Computed values

Task: estimate the DFT-PBEsol result for silver tetracyanoborate (space group No. 215) (-1.6% (001) biaxial strain).
Answer: computed bandgap 4.11 eV

Q: What does HISS give for TbMnSb₂ (space group No. 129) (+2.4% (001) biaxial strain)?
A: The computed bandgap is 0.00 eV.

Task: estimate the DFT (r2SCAN) result for NpRh2Ge2 (space group I4/mmm) (+3% uniaxial strain along [001]).
Answer: computed bandgap 0.00 eV

Task: estimate the MN12-L result for CsCdCoH₆ (space group No. 149) (9 GPa).
Answer: computed bandgap 1.95 eV

Q: What does r2SCANh give for dimagnesium silicate (space group No. 164) ((0001) in-plane biaxial strain of -2.4%, no out-of-plane cell relaxation)?
A: The computed bandgap is 6.83 eV.
In experiments on unstrained Mg2SiO4 (forsterite, Pnma), the band gap is 7.8 eV.

Q: What does DFT (r2SCAN) give for KNi₂Se₂ (space group No. 139) (same cell size and shape as KNi₂S₂)?
A: The computed bandgap is 0.00 eV.
In the lab, unstrained KNi2Se2 (I4/mmm) shows a band gap of 0 eV (a metal, no gap).

Task: estimate the GW (G0W0@PBEsol) result for MgZnSe₂ (space group No. 160) ((101̄0) in-plane biaxial strain of +2.4%, no out-of-plane cell relaxation).
Answer: computed bandgap 2.41 eV

Task: estimate the optB86b-vdW result for NaInSe2 (space group I-42d).
Answer: computed bandgap 1.41 eV

Q: What does HISS give for RhCu₄Ag₄ (space group No. 139)?
A: The computed bandgap is 0.00 eV.

Task: estimate the DFT-PBEsol result for UReB₃ (space group No. 194) (+2.4% (0001) biaxial strain).
Answer: computed bandgap 0.00 eV

Task: estimate the CAM-B3LYP result for CdI2-type hafnium disulphide.
Answer: computed bandgap 4.53 eV
In experiments on HfS2 (P-3m1), the band gap is 1.96 eV (n-type).

Task: estimate the HISS result for TaIrCo₄ (space group No. 216).
Answer: computed bandgap 0.00 eV

Q: What does hybrid DFT (HSE06) give for Zr₃VO (space group No. 63) (spin polarization neglected)?
A: The computed bandgap is 0.00 eV.

Q: What does HISS give for graphite (carbon) (space group No. 194) ([11̄00] axis strained by +1.5%, remaining dimensions unchanged)?
A: The computed bandgap is 0.00 eV.
Experimentally, unstrained C (graphite, P63/mmc) has a band gap of 0.0 eV (0 K).

Q: What does hybrid DFT (HSE06) give for Sr6TeS4Se (space group C2/m) (at 0.5 GPa)?
A: The computed bandgap is 2.94 eV.

Task: estimate the DFT-PBEsol result for Al₂InGa₅As₇Sb (space group No. 6) ([001] axis strained by +1%, remaining dimensions unchanged).
Answer: computed bandgap 0.00 eV

Task: estimate the GAM result for WMo₃S₂Se₄Te₂ (space group No. 156).
Answer: computed bandgap 0.00 eV

Q: What does DFT (r2SCAN) give for WMo₂S₂Se₄ (space group No. 156)?
A: The computed bandgap is 0.82 eV.

Task: estimate the DFT (r2SCAN) result for bismuth oxytelluride (space group No. 139) (+0.8% (100) biaxial strain).
Answer: computed bandgap 0.00 eV

Q: What does DD-RSH-CAM give for Ga₂TeS (space group No. 187) (P3m1 configuration, 0% heteroatomic pairs) (remark: doubtful: a label or description may not fit the structure that was computed)?
A: The computed bandgap is 1.50 eV.

Task: estimate the hybrid DFT (HSE06) result for Cs₂MgIBr₃ (space group No. 71) (1.5 GPa).
Answer: computed bandgap 4.47 eV

Task: estimate the hybrid DFT (HSE06) result for TaIr2Al5 (space group I4/mmm).
Answer: computed bandgap 0.00 eV

Q: What does hybrid DFT (HSE06) give for Sr₂PtZn₃Ga₄ (space group No. 115)?
A: The computed bandgap is 0.00 eV.

Q: What does BEEF-vdW give for germanium monophosphide (space group No. 164) (same cell size and shape as SiP)?
A: The computed bandgap is 0.35 eV.
Experiment gives unstrained GeP (C2/m) a band gap of 0.9 eV.